{"formula": "wurtzite ZnO", "sg": "#186", "case": "(0001)-plane biaxial strain: -3%", "xc": "GGA-PBEsol", "volume [Å³ per atom]": 11.4, "experiment": "unstrained ZnO (P63mc): volume 11.80 Å³/atom (diffraction)"}
{"formula": "Cd-Ti-Bi compound CdTiBi2", "sg": "#166", "xc": "PET-OMat-S (machine-learned potential)", "remark": "without LO-TO splitting", "highest zone-center phonon frequency [cm⁻¹]": 217}